formula & space group & case & theory & result & lab value \\
\hline
Cu₂GdO₄ & C2/c & element: Li & DFT (r2SCAN) & calculated band gap once filled with Li 0.54 eV & - \\
BeNiV₂C₂ & P-4m2 & - & r²SCAN+rVV10 & volume 8 Å³/atom & - \\
Cd₃Ba₄O₄S₃ & P6₃mc & - & DFT (r2SCAN) & energy of formation -2.0 eV/atom & - \\
PbNi₂Mg & Fm-3m & - & DFT (r2SCAN) & density 9.58 g/cm³; energy above competing phases 143 meV/atom; cohesive energy 3.44 eV/atom; states at Fermi level 0.52 per eV per atom & - \\
ordered CuBr₀.₅Cl₀.₅ & P-4m2 & - & r²SCAN+rVV10 & net moment 0.0 μB/atom & - \\
Be₂Ni & Pnma & - & DFT (r2SCAN) & shear modulus 104 GPa; Young's modulus 260 GPa & - \\
MgAs₂O₆ & P-31m & - & hybrid DFT (HSE06) & calculated least direct gap 5.42 eV & - \\
TiZrRa₂O₆ & R3m & - & r²SCANh & energy of formation -3.4 eV/atom & - \\
ScNi2Al3 & P6/mmm & - & DFT (r2SCAN) & energy of formation -0.7 eV/atom & - \\
kieserite-type NiSeO₄·H₂O & - & - & r²SCAN+U+rVV10 & density 4.00 g/cm³; energy above competing phases -33 meV/atom & density 3.932 g/cm³ (298 K, X-ray density, X-ray powder diffraction) \\
TiFeSi & Ima2 & - & DFT (PBE) & volume 13 Å³/atom & volume 13.23 Å³/atom (diffraction) \\
PdFe₂Cl₈ & C2/m & - & r²SCAN+U+rVV10 & largest atomic moment 3.84 μB; magnetisation 0.00 T; lead of parallel spins over the best other order -7 meV per magnetic atom & - \\
VCeB₃ & P2₁/m & - & DFT (r2SCAN) & energy of formation -0.7 eV/atom & - \\
KNa2CuO2 & I4mm & - & r²SCAN+rVV10 & volume 16 Å³/atom & - \\
2H-WSeS & P6₃mc & - & hybrid DFT (HSE06) & calculated least direct gap 2.09 eV & WSeS (alloy, P63/mmc): optical gap 1.77 eV (1 layer, micro-photoluminescence peak) \\
Cs₃NiO₆ & C2/c & - & r²SCAN+U & energy of formation -1.1 eV/atom & - \\